{"formula": "ordered Al₀.₅Ga₀.₅N", "sg": "No. 156", "xc": "HSEsol", "theoretical min. direct gap [eV]": 4.140}
{"formula": "Li7TaO6", "sg": "R3", "case": "+1.5% biaxial strain in the (0001) plane, other dimensions held", "xc": "HSE06@PBE", "theoretical min. direct gap [eV]": 6.470}
{"formula": "ZrGe₂O₆", "sg": "No. 21", "xc": "HSEsol", "theoretical min. direct gap [eV]": 5.743}
{"formula": "mercury gallium sulfide", "sg": "No. 82", "case": "in the HgGa₂Se₄ lattice", "expt.": "unstrained HgGa2S4 (thiogallate, I-4): smallest direct gap = 2.84 eV (300 K, optical)", "xc": "GW (G0W0@PBE)", "theoretical min. direct gap [eV]": 2.142}
{"formula": "perovskite lanthanum scandium oxide", "case": "+2% isotropic strain within the (001) plane", "expt.": "unstrained LaScO3 (Pnma): band gap = 6.0 eV (onset of optical conductivity)", "xc": "r2SCAN", "theoretical min. direct gap [eV]": 4.587}
{"formula": "ordered CdS₀.₅Se₀.₅", "sg": "No. 8", "xc": "HSE06@PBE", "theoretical min. direct gap [eV]": 1.604}
{"formula": "SnZrO₃", "sg": "No. 221", "case": "input space group Pmmm, No. 47", "xc": "r²SCANh", "theoretical min. direct gap [eV]": 2.698, "total-energy difference E − E_Pm-3m [meV per atom]": 0.00}
{"formula": "Rb4AsF", "sg": "R-3m", "xc": "PBE+D3(BJ)", "remark": "doubtful: the gap is so narrow that the bands may be crossed or inverted", "theoretical min. direct gap [eV]": 0.373}
{"formula": "LiCl", "sg": "F-43m", "expt.": "LiCl (Fm-3m): band gap = 9.4 eV", "xc": "PBEsol", "theoretical min. direct gap [eV]": 5.886}
{"formula": "bismuth scandium oxide", "sg": "No. 161", "case": "in the BiFeO₃ lattice", "xc": "PBE", "theoretical min. direct gap [eV]": 3.108}
{"formula": "ordered Mg₀.₅Zn₀.₅O", "sg": "No. 115", "expt.": "Mg0.5Zn0.5O (alloy, P63mc): band gap = 4.5 eV (film)", "xc": "GW (G0W0@PBEsol)", "theoretical min. direct gap [eV]": 3.776}
{"formula": "ordered MnS₀.₅Te₀.₅", "sg": "No. 187", "case": "strained +3.6% in shear between [11-20] and [0001]", "xc": "r²SCAN+rVV10", "remark": "doubtful: the gap is so narrow that the bands may be crossed or inverted", "theoretical min. direct gap [eV]": 0.951}
{"formula": "SnGeO2", "sg": "Cmc21", "case": "at 4 GPa", "xc": "LDA", "theoretical min. direct gap [eV]": 1.807}
{"formula": "CuAu-ordered InGaP2", "sg": "P-4m2", "expt.": "Ga0.5In0.5P (alloy, F-43m): band gap = 1.85 eV (direct)", "xc": "HSEsol", "theoretical min. direct gap [eV]": 1.772}
{"formula": "tetragonal trizinc diphosphide", "case": "uniaxially strained by -2% along [110]", "expt.": "unstrained Zn3P2 (tetragonal, P42/nmc): band gap = 1.5 eV (direct)", "xc": "HSE06@PBE", "theoretical min. direct gap [eV]": 1.010}
{"formula": "rhombohedral KNbO3", "sg": "R3m", "xc": "GW (G0W0@PBE)", "theoretical min. direct gap [eV]": 4.810}
{"formula": "ordered GaSe₀.₅S₀.₅", "sg": "No. 187", "xc": "HSEsol", "theoretical min. direct gap [eV]": 1.898}
{"formula": "zinc tungsten oxide", "sg": "No. 216", "case": "in the ZnTeO₄ lattice", "xc": "PBE0@PBE", "theoretical min. direct gap [eV]": 7.432}
{"formula": "Ba₂YPaO₆", "sg": "No. 225", "case": "under 2.5 GPa", "xc": "PBEsol", "theoretical min. direct gap [eV]": 3.668}
{"formula": "2H-tungsten(IV) telluride", "sg": "No. 194", "xc": "r²SCAN+rVV10", "theoretical min. direct gap [eV]": 0.992}
{"formula": "BiTaC2", "sg": "R3m", "xc": "HSE06", "theoretical min. direct gap [eV]": 1.689}
{"formula": "ordered Sn₀.₅Si₀.₅O₂", "sg": "No. 65", "xc": "HSE06@PBE", "theoretical min. direct gap [eV]": 3.729}
{"formula": "cubic CsSnBr3", "sg": "Pm-3m", "xc": "HSE06@PBE", "theoretical min. direct gap [eV]": 0.888}
{"formula": "ordered AlP₀.₅As₀.₅", "sg": "No. 156", "case": "+3.6% isotropic strain within the (0001) plane", "xc": "HSE06@PBE", "theoretical min. direct gap [eV]": 1.934}
{"formula": "Ti2SiGeO8", "sg": "Imm2", "case": "-3% biaxial strain in the (001) plane", "xc": "PBEsol", "theoretical min. direct gap [eV]": 1.482}
{"formula": "PbAs₂O₆", "sg": "No. 162", "xc": "LAK", "theoretical min. direct gap [eV]": 3.380}
{"formula": "magnesium telluride", "sg": "No. 225", "expt.": "MgTe (F-43m): band gap = 3.5 eV (quoted in the Experimental column of Table 1)", "xc": "PBE+D3(BJ)", "theoretical min. direct gap [eV]": 2.305}
{"formula": "Zn₅HgTe₆", "sg": "No. 156", "case": "in the Cd₅HgTe₆ lattice", "xc": "PBE", "remark": "doubtful: the gap is so narrow that the bands may be crossed or inverted", "theoretical min. direct gap [eV]": 0.019}
{"formula": "Zn₇S₆Se", "sg": "No. 44", "xc": "mBJ", "theoretical min. direct gap [eV]": 3.340}
{"formula": "In₂GaAlO₆", "sg": "No. 146", "case": "+3% isotropic strain within the (0001) plane", "xc": "GW (G0W0@PBEsol)", "theoretical min. direct gap [eV]": 3.375}
{"formula": "zincblende aluminum monophosphide", "sg": "No. 216", "expt.": "smallest direct gap = 3.62 eV (experimental value from Madelung's handbook)", "xc": "rSCAN", "theoretical min. direct gap [eV]": 3.886}
{"formula": "InAl₂As₃", "sg": "No. 156", "xc": "RPBE", "theoretical min. direct gap [eV]": 0.626}